| formula | symmetry | system | method | remark | m<sub>e</sub>* [m_0] | lab value |
|---|---|---|---|---|---|---|
| SrTiO3 | R3m | - | DFT-PBEsol | doubtful | 0.60 | SrTiO3 (Pm-3m): electron mass 1.8 mₑ (roughly, a density-of-states mass, at light doping, below 9 K, from the electronic specific heat, on Nb-doped single crystals) |
| InGaSSe | R3m | uniaxial strain ε = +1.5% along [11-20] | r2SCAN+D3(BJ) | - | 0.15 | - |
| In<sub>2</sub>GaAlN<sub>4</sub> | Cm | - | DFT-PBEsol | - | 0.12 | - |
| Cd<sub>4</sub>P<sub>6</sub>ICl | C2 | - | DFT-r2SCAN | - | 0.33 | - |
| Li2NbAsO6 | R-3 | - | WC | - | 0.73 | - |
| Hf<sub>2</sub>GeSiO<sub>8</sub> | Cmm2 | - | DFT-PBE | - | 0.53 | - |
| 2H-Si | - | - | DFT-PBE | - | 0.28 | Si (phase not stated): electron mass 0.19 m_e (light electrons (smaller of two masses)) |
| Ag2SiO3 | Cmcm | - | DFT-PBEsol | - | 0.67 | - |
| ZrGeSiO6 | P2 | at 5 GPa | DFT-r2SCAN | - | 0.62 | - |
| PbGe<sub>2</sub>Te<sub>3</sub> | Immm | - | GLLB-SC | - | 0.13 | - |
| Li2VNbO6 | R-3 | - | PBE+U | - | 0.60 | - |
| 19H-SiC | P3m1 | +2.4% biaxial strain in the (0001) plane | DFT-r2SCAN | - | 0.39 | unstrained SiC (phase not stated): electron mass 0.6 m_e |